Crystal, Space group, Case, experiment, Functional, Remark, Result
CaSiSr, #216, -, -, GLLB-SC, -, electron effective mass 0.52 m_e
Al4AsInSb4, #8, -, -, GGA-PBEsol, -, cell volume per atom 28.7 Å³ per atom
BaMgP2Sr, #8, -, -, r2SCAN+D4, -, direction-averaged optical dielectric constant 7.216; mean long-wavelength refractive index 2.686
LiZrIrSn, F-43m, -, -, GGA-PBEsol, -, m_h* (harmonic average over directions) 0.663 m_e; Hill-averaged shear modulus G_H 78.70 GPa; Hill-averaged Young's modulus 201.4 GPa; single-crystal elastic constant C11 220.6 GPa; single-crystal elastic constant C12 118.3 GPa
Cd2MgSe6Zn3, #25, -, -, LDA, doubtful: it includes the strain energy of another functional's geometry, formation energy from the elements -0.66 eV atom⁻¹
GaGeMn, #129, "+0.75% shear, axes [110] and [001]", -, r²SCAN, -, avg. NN distance r_NN 2.524 Å; shortest Mn–neighbor distance in the first coordination shell 2.600 Å; distance from Mn to its farthest first-shell neighbor 2.838 Å
CGeSi2, #8, -, -, r²SCAN, -, formation energy from the elements 0.30 eV atom⁻¹
AlGaPd2Te8, #2, -, -, HSE, -, calculated energy gap 0.00 eV
AgTi4, I4/mmm, -, -, PET-OMat-S (machine-learned potential), -, formation energy from the elements -0.02 eV atom⁻¹
B2LuO6Sc, #148, "+1% [0001] uniaxial strain, lateral dimensions fixed", -, r²SCAN, -, energy difference ΔE with respect to the unstrained lattice 0.646 meV per atom; uniaxial stress σ (positive in tension) 1.937 GPa
Bi2Mg2Sr, #139, -1% isotropic strain within the (001) plane, -, PBEsol+D3, -, lowest zone-center optical phonon frequency (negative if imaginary) 63.32 cm^-1
AsNbZr, #139, -1.6% isotropic strain within the (001) plane, -, r²SCAN, -, lattice constant a 3.843 Å; cell length c 14.69 Å; mass density 7.929 g/cm^3; avg. NN distance r_NN 2.752 Å; shortest Nb–neighbor distance in the first coordination shell 2.718 Å; distance from Nb to its farthest first-shell neighbor 2.774 Å
B2 NiMn, Pm-3m, -, volume 13.23 Å³/atom (diffraction), r2SCAN+rVV10, -, cell volume per atom 12.3 Å³ per atom
A15 Cr3Ge, -, -3% isotropic strain within the (001) plane, -, PET-OMAD-S (machine-learned potential), -, lowest zone-center optical phonon frequency (negative if imaginary) 156.2 cm^-1
SrIr2B2N, I4/mmm, at 5 GPa, -, rev-vdW-DF2, -, cell volume per atom 12.5 Å³ per atom
AgTi, #51, "under biaxial strain of +2.4% in the (010) plane, other dimensions fixed", -, EAM (force field), without LO-TO splitting, highest phonon wavenumber at q = 0 (without LO–TO splitting) 211 cm^-1
Al3As2P, #156, pressure: 1.5 GPa, -, r²SCAN, -, calculated energy gap 1.69 eV
CdCsNaSe2, #119, -, -, GGA-PBEsol, doubtful, static relative permittivity 11.8
orthorhombic GdO3Sc, -, -, -, BEEF-vdW, -, largest local magnetic moment (spin contribution) 6.759 μB
MgZn5S5Se, Cm, -, -, LDA, -, cell volume per atom 19.8 Å³ per atom
AgMg2Pt, #225, -, -, MACE-MPA-0 (machine-learned potential), -, cell volume per atom 17.0 Å³ per atom
NiPtW, #129, -, -, HSE, "doubtful: the run may have ended in a false, metastable or unconverged electronic or spin state", lowest zone-center optical phonon frequency (negative if imaginary) 56.52 cm^-1
AlNbTiW, #119, -, -, SevenNet-0 (machine-learned potential), -, cell volume per atom 16.5 Å³ per atom
BeMgS4Zn2, #111, "under biaxial strain of -1.5% in the (100) plane, other dimensions fixed", -, r²SCAN, without LO-TO splitting, highest phonon wavenumber at q = 0 (without LO–TO splitting) 510 cm^-1